First-principles data

Crystal	Symmetry	System	Method	Computed smallest direct gap [eV]	lab value
C2HCl5	Pnma	+0.8% uniaxial strain along [001]	SCAN0	7.186	-
TeO$_{2}$ (tellurium dioxide)	Ima2	-	revTPSS	3.116	TeO2 (alpha-TeO2 (paratellurite), P41212): smallest direct gap 3.79 eV (powder, diffuse reflectance spectroscopy)
CuBa$_{2}$O$_{2}$F	R-3m	-	DD-r2SCANH	5.239	-
ordered Ga$_{0.5}$Al$_{0.5}$Sb	Cm	-	PBE0@PBE	1.521	-
Ta$_{2}$O$_{5}$ (tantalum pentoxide)	C2/m	-	DFT-LDA	3.368	Ta2O5 (Amm2): band gap 4.0 eV (powder, diffuse reflectance)
Ca$_{3}$Al$_{3}$Ge$_{2}$NbO$_{14}$	P321	cell parameters taken from Ca$_{3}$Al$_{3}$Si$_{2}$NbO$_{14}$	TASK	5.018	-
orthorhombic silver aluminate	-	under biaxial strain of -1% in the (001) plane	DFT (PBEsol)	0.958	-
C$_{14}$H$_{10}$Br$_{2}$	P2$_{1}$/c	under 0.5 GPa	GW (G0W0 from PBE)	5.700	-
C$_{6}$H$_{6}$F$_{8}$O$_{6}$	C2/c	-	DFT-LDA	4.725	-
AlAsSiS	P3m1	+0.5% biaxial strain in the (0001) plane	rev-vdW-DF2	1.580	-
C$_{18}$H$_{12}$IN$_{3}$O$_{3}$	P-1	-	rVV10	1.984	-
BaSr2Ti3O9	P4/mmm	+3% biaxial strain in the (100) plane	hybrid DFT (HSE06)	3.419	-